Calculated properties

perovskite KO3Ta, temperature: 300 / r2SCAN / κL along the highest-κ direction at 300 K (r2SCAN, BTE): 9.43 W m-1 K-1 / isotopically pure average lattice thermal conductivity at 300 K (r2SCAN, BTE): 9.48 W m-1 K-1 / 4-phonon to total scattering rate ratio for heat-carrying modes (phonon BTE, r2SCAN, 300 K): 27.0 % / phonon mean-free-path at a normalised accumulated thermal conductivity of 0.5 at 300 K (Peierls–Boltzmann equation, r²SCAN): 5.7 nm / κ_lat along the a axis at 300 K from the phonon Boltzmann equation in r2SCAN: 9.43 W m-1 K-1 / κph(300 K) parallel to b from the Peierls–Boltzmann equation at the r²SCAN level: 9.43 W m-1 K-1; vs experimental value: thermal conductivity = 13.1 W/(m K) (300 K)
As2CsPTh2 [P-3m1], temperature: 300 / r2SCAN+rVV10 / κL along the highest-κ direction at 300 K (r2SCAN, BTE): 3.50 W m-1 K-1 / isotopically pure average lattice thermal conductivity at 300 K (r2SCAN, BTE): 2.92 W m-1 K-1 / 4-phonon to total scattering rate ratio for heat-carrying modes (phonon BTE, r2SCAN, 300 K): 10.0 % / phonon mean-free-path at a normalised accumulated thermal conductivity of 0.5 at 300 K (Peierls–Boltzmann equation, r²SCAN): 23.0 nm / κ_lat along the a axis at 300 K from the phonon Boltzmann equation in r2SCAN: 3.50 W m-1 K-1 / κph(300 K) parallel to b from the Peierls–Boltzmann equation at the r²SCAN level: 3.50 W m-1 K-1
InN6Re3 [P6_322], temperature: 300 / r2SCAN / κL along the highest-κ direction at 300 K (r2SCAN, BTE): 37.82 W m-1 K-1 / isotopically pure average lattice thermal conductivity at 300 K (r2SCAN, BTE): 27.78 W m-1 K-1 / 4-phonon to total scattering rate ratio for heat-carrying modes (phonon BTE, r2SCAN, 300 K): 3.0 % / phonon mean-free-path at a normalised accumulated thermal conductivity of 0.5 at 300 K (Peierls–Boltzmann equation, r²SCAN): 58.9 nm / κ_lat along the a axis at 300 K from the phonon Boltzmann equation in r2SCAN: 37.82 W m-1 K-1 / κph(300 K) parallel to b from the Peierls–Boltzmann equation at the r²SCAN level: 37.82 W m-1 K-1
Cu2S [P4_32_12], temperature: 300 / r2SCAN / κL along the highest-κ direction at 300 K (r2SCAN, BTE): 1.19 W m-1 K-1 / isotopically pure average lattice thermal conductivity at 300 K (r2SCAN, BTE): 1.09 W m-1 K-1 / 4-phonon to total scattering rate ratio for heat-carrying modes (phonon BTE, r2SCAN, 300 K): 17.3 % / phonon mean-free-path at a normalised accumulated thermal conductivity of 0.5 at 300 K (Peierls–Boltzmann equation, r²SCAN): 11.7 nm / κ_lat along the a axis at 300 K from the phonon Boltzmann equation in r2SCAN: 1.19 W m-1 K-1 / κph(300 K) parallel to b from the Peierls–Boltzmann equation at the r²SCAN level: 1.19 W m-1 K-1; vs experimental value: Cu2S (phase not stated): thermal conductivity = 0.00418 W/(cm K), or 0.418 W/(m K) (293.2 K)